hexagonal diamond silicon; LDA; average volume per atom 20 Å^3/atom; vs measured: Si (Fd-3m): volume = 20.02 Å³/atom (298 K, diffraction)
MoGaAs (space group I4mm, tetragonal); PBEsol; average volume per atom 15 Å^3/atom
Cd4Te3S (space group P-43m, cubic); Stillinger-Weber (force field); average volume per atom 32 Å^3/atom
MgHgZn4O6 (space group Cm, monoclinic); AM05; average volume per atom 13 Å^3/atom
L12 AgPt3; PET-OMAD-S (machine-learned potential); average volume per atom 15 Å^3/atom; vs measured: volume = 14.83 Å³/atom (diffraction)
K2NaLiTa4O12 (space group Amm2, orthorhombic); SevenNet-l3i5 (machine-learned potential); average volume per atom 13 Å^3/atom
ZrTiSi4 (space group Amm2, orthorhombic); PBEsol; average volume per atom 15 Å^3/atom
dipotassium disulfide (space group P-62m, hexagonal); LDA; average volume per atom 28 Å^3/atom